Simulation summary

compound  symmetry  functional  volume per atom [Å^3/atom]  experiment
rhombohedral copper chromium diselenide  No. 160  DFT-PBE  19.4  volume 18.89 Å³/atom (diffraction)
trigonal LiNaGeS₃  No. 144  r2SCAN+rVV10  22.4  -
hexagonal niobium manganese phosphide NbMn₆P₄  No. 187  DFT (LDA)  11.2  -
monoclinic sodium aluminum vanadium oxide NaAlV₃O₈  No. 8  r2SCAN+U  10.7  -